Calculated properties

Compound	Symmetry	Case	experiment	Method	Cell volume per atom [Å3/atom]
La6SiPb2	Amm2	-	-	r2SCAN meta-GGA	32.6
Fe5CoNi	Cm, #8	-	-	MEAM (force field)	11.6
KLaSe2	R-3m, #166	-	-	MACE-MPA-0 (machine-learned potential)	33.1
BaCaSnBiO6	F-43m, #216	-	-	r2SCAN-L	15.1
C4H4N8O2	P21/c, #14	at p = 6 GPa	C4H4N8O2 (P21/c) at ambient pressure: volume 10.03 Å³/atom (153 K, diffraction)	HSE06+D3(BJ)	8.3
Ag2AlTlS4	I-4, #82	-	-	DFT (PBEsol)	22.7
ordered Zr0.5Ti0.5O2	I-4m2, #119	-	-	DFT-LDA	12.5
MoSi2	Cmcm	-	MoSi2 (I4/mmm): volume 13.42 Å³/atom (diffraction)	DFT (PBEsol)	13.5